At the DFT (LDA) level, a (1 0 0) slab of tetragonal cesium bifluoride (15.3 Å film) shows an ionisation energy of 7.57 eV.
According to PET-OMat-S (machine-learned potential), the (11-20) surface of Al2CO (P-6m2) (3.5 Å film) has a surface formation energy of 1.20 J/m^2.
At the DFT-PBEsol level, a Na-on-Sr substitution in strontium hafnium ruthenium oxide Sr2HfRuO6 (I4/m) (1 in 6) shows an a-axis lattice constant of 5.601 Å, a c-axis length of 8.025 Å, a mean distance between the dopant and its 12 nearest neighbours of 2.840 Å and a relative variation of the volume per atom of -0.802 %.
At the DFT-PBE level, a sheet of In2TeSe (remark: doubtful) shows an electron affinity of 4.18 eV.
According to DFT (LDA), a (1 1 0) slab of gallium arsenide (4.1 Å film) has an electron affinity of 4.06 eV. In the lab, it shows an electron affinity of 4.07 eV (single crystal, (110) face, photoelectric threshold minus gap).
According to SCAN, silver fluoride (I4/mmm) has a mean density of states in a window of roughly ±0.4 eV centred on EF of 0.116 states/eV per atom.
According to revPBE, the (101) surface of L10 NiFe (P4/mmm) (12.3 Å film) has a mean density of states in a window of roughly ±0.2 eV centred on EF of 0.800 states/eV per atom, a spin polarization P close to the Fermi level of -57.65 % and a largest local magnetic moment (spin contribution) of 2.827 μ_B.
According to DFT-PBE, a (001) thin film of chromium dioxide (about 7 Å thick) has a magnetic moment of 0.67 μ_B/atom.
According to MACE-MPA-0 (machine-learned potential), Zr4C3N (Pm-3m) has a bulk elastic modulus of 269 GPa.
At the PBEsol+D3(BJ) level, a (0001) thin film of lithium bismuthide (about 8 Å thick, with K for the outermost Li) shows a workfunction of 1.84 eV.
At the rev-vdW-DF2 level, a freestanding sheet of BiI3-type ferric chloride (2 layers) (remark: not the ground state) shows an electron affinity of 7.05 eV.
At the DFT-PBE level, a (1 1 0) slab of indium antimonide (13.9 Å film) shows a surface formation energy of 0.38 J/m^2.
At the DFT-PBEsol level, a (11-20) slab of ordered PbS0.5Se0.5 (P3m1) (7.6 Å film) shows a surface formation energy of 0.14 J/m^2.
According to DFT-r2SCAN, a (1 1 0) slab of Fe3Ni2 intermetallic (I4/mmm) (5.3 Å film) has a magnetic moment of 2.09 μ_B/atom.
At the DFT-PBE level, a (0 0 1) slab of tungsten molybdenum silicide W2MoSi6 (C222) (13.2 Å film) shows a workfunction of 4.40 eV.
According to DFT-PBEsol, ordered Na0.25Li0.75AlO2 (C2) has a polycrystalline longitudinal sound velocity of 7.590 km/s, a S-wave velocity of the polycrystalline material of 4.156 km/s and a θD from elastic constants of 619.0 K.
At the DFT-PBE level, the (110) surface of rock-salt ZrN (Fm-3m) (19.3 Å film) shows a workfunction of 2.70 eV. Experimentally, ZrN (Fm-3m) has a work function of 3.9 eV.
According to optB88-vdW, the tungsten vanadium sulfide WVS4 (Pmmn) has an average volume per atom of 17.9 A^3/atom.
At the AM05 level, L10 NiPt (remark: doubtful: it includes the strain energy of another functional's geometry) shows a mixing energy relative to Ni and Pt in the Fm-3m structure of -71.91 meV per atom.
According to DFT-PBE, the (110) surface of RuIr (P4/mmm) (3.8 Å film) (remark: doubtful: it includes the strain energy of another functional's geometry) has a surface formation energy of 3.01 J/m^2.
According to HSE06@PBE, ZrO2 (P42/nmc) has a theoretical largest energy gap near the Fermi level of 6.097 eV and a theoretical HOMO-LUMO gap of 6.097 eV. In experiments on it, the band gap is 5.78 eV (tetragonal, direct).
According to DFT-PBE, a (11-20) slab of ordered Sn0.25Ge0.75 (R3m) (6.3 Å film, hydrogen-capped) has an ionisation energy of 4.60 eV.
According to DFT-PBE, a neutral Si-on-Ge antisite defect in ordered Ge0.5Si0.5O2 (Cmmm) (24-atom cell, from the pure elements) has a defect formation enthalpy ΔHf of -2.94 eV.
According to DFT-r2SCAN, Cd substituting for Ag in Ag (Fm-3m) (1 in 27) has an a-axis lattice constant of 4.113 Å, a mean distance between the dopant and its 12 nearest neighbours of 2.917 Å and a relative variation of the volume per atom of 0.488 %.
According to DFT-r2SCAN, NiAs-type SnCu (P6_3/mmc) has a mean density of states in a window of roughly ±0.4 eV centred on EF of 0.293 states/eV per atom.
According to vdW-DF-cx, TaZrTe4 (P2/m) has a formation energy of -0.59 eV/atom.
At the MACE-MPA-0+D3(BJ) (machine-learned potential) level, grossite (calcium dialuminate) shows an average volume per atom of 12.6 A^3/atom. Experimentally, it has a volume of 12.43 Å³/atom (diffraction).
At the SevenNet-l3i5 (machine-learned potential) level, HfSiO4 (Cmmm) shows an average volume per atom of 10.3 A^3/atom. When HfSiO4 (I41/amd) is measured, the volume is 10.73 Å³/atom (diffraction).
According to SevenNet-0+D3(BJ) (machine-learned potential), a neutral Sb-on-S antisite defect in Sb2SSeTe (R3m) (35-atom cell, from the pure elements) has a defect formation enthalpy ΔHf of 0.76 eV.
At the r2SCAN+rVV10 level, a Cr-on-Mo substitution in molybdenum vanadium selenide MoVSe4 (P-6m2) (1 in 4) shows a mean density of states in a window of roughly ±0.4 eV centred on EF of 0.167 states/eV per atom, a spin polarization P close to the Fermi level of -25.58 %, a total spin moment ms of the cell of 3.932 μ_B and a largest local magnetic moment (spin contribution) of 1.085 μ_B.
According to DFT-PBEsol, a (0 0 1) slab of molybdenum chromium silicide MoCrSi2 (P2_1) (4.7 Å film) has a spin polarization P close to the Fermi level of 7.21 %.
According to DFT-r2SCAN, Ti2HfCN2 (P3m1) has a formation energy of -1.68 eV/atom.